First-principles data

Crystal  Symmetry  Case  Theory  Remark  Result  observed
Sn2Ge2Si3  P1  P incorporated on the Si sublattice (site 5 of 6), 1 in 12  HSE  doubtful: it includes the strain energy of another functional's geometry  substitution energy E_sub 0.44 eV  -
TiSi3C4  Amm2  Nb substituting for Ti, 1 in 6  r²SCAN  -  calculated largest spacing between adjacent energy levels near the Fermi level 1.702 eV  -
HfPt3Pd4  Immm  (100) slab, 9.8 Å film  BEEF-vdW  doubtful: it includes the strain energy of another functional's geometry  surface energy γ 1.78 J/m^2  -
La2LuScO6  P3m1  (11-20) slab, 7.4 Å film  r2SCAN+rVV10  -  electron affinity 1.00 eV  -
MgVN2  R-3m  (10-10) surface, 5.8 Å film  GGA-PBEsol  -  surface energy γ 2.51 J/m^2  -
Zr2AgAl2  P4/mbm  (100) surface, 16.6 Å film  GGA-PBEsol  -  density of states within about 0.2 eV of the Fermi energy 0.624 states/eV per atom  -
TiTa2W8  -  film, in (001) orientation,, about 14 Å thick (on the ordered crystal's own axes), with Mo for the outermost W  v2-sregTM  -  density of states within about 0.2 eV of the Fermi energy 0.762 states/eV per atom  -
Zr4CN3  P-1  Cl incorporated on the C sublattice, 1 in 4  GGA-PBEsol  -  substitution energy E_sub 1.60 eV  -
Ba2MgB2O6  R-3m  Se substituting for O, 1 in 24  r²SCAN  -  a-axis lattice constant 5.534 Å; unit-cell parameter c 17.08 Å; mean nearest-neighbor distance dNN of the dopant site 1.971 Å; change in average atomic volume 6.966 %  -
purple gold (AuAl2)  -  Cd incorporated on the Au sublattice, 1 in 8  r²SCAN  -  density of states within about 0.4 eV of the Fermi energy 0.268 states/eV per atom  -
CsMgKTe2  C2/m  -  GGA-PBEsol  -  electron band mass 0.25 mₑ  -
BaCuBSe3  C2/m  (100) slab, 5.1 Å film  SevenNet-l3i5 (machine-learned potential)  -  surface energy γ 0.25 J/m^2  -
Cd3Zn2SeTe4  I-4m2  -  GGA-PBEsol  -  compression modulus 47 GPa  -
KMnSbI6  P312  (11-20) slab, 15.1 Å film  HISS  -  electron affinity 3.60 eV  -
Ta9Co2S6  P-62m  Ni incorporated on the Co sublattice, 1 in 4  HSE  -  density of states within about 0.4 eV of the Fermi energy 0.347 states/eV per atom  -
Mo3S2Se4  Cm  -  MACE-MPA-0+D3(BJ) (machine-learned potential)  -  formation energy per atom -0.79 eV atom⁻¹  -
Pb2SnS2Se  Pm  neutral interstitial O atom, 24-atom cell, from the pure elements  r2SCAN+rVV10  -  formation enthalpy -1.01 eV  -
Fr2PdSe2  Immm  P incorporated on the Se sublattice, 1 in 14  MN15  -  calculated largest spacing between adjacent energy levels near the Fermi level 2.636 eV; calculated E_LUMO − E_HOMO 2.636 eV; net spin magnetization integrated over the cell 1 Bohr magnetons; largest local spin magnetic moment μ_spin 0.338 Bohr magnetons  -
SrP2  P21/c  As incorporated on the P sublattice (site 2 of 3), 1 in 24  DD-r2SCANH  -  calculated largest spacing between adjacent energy levels near the Fermi level 1.585 eV; calculated E_LUMO − E_HOMO 1.585 eV  undoped SrP2 (P21/c): band gap 1.3 eV (UV-vis spectroscopy)
MoRu2Co  P-6m2  -  HSE  -  density of states within about 0.2 eV of the Fermi energy 0.730 states/eV per atom; near-EF spin polarization -39.87 %  -
MgAl2O4  Cmcm  Na incorporated on the Al sublattice, 1 in 12  r²SCAN  -  substitution energy E_sub 8.58 eV  -
CaCO3-IIIb  -  neutral C monovacancy (site 2 of 2), 40-atom cell, from the pure elements  HSE  doubtful: it includes the strain energy of another functional's geometry  formation enthalpy 6.71 eV  -
Cd4FeOSe4  I-4  (100) surface, 13.6 Å film  GGA-PBEsol  -  work function Φ 4.77 eV  -
Nb4N5  I4/m  (110) surface, 14.5 Å film  r²SCAN  -  surface energy γ 2.33 J/m^2  -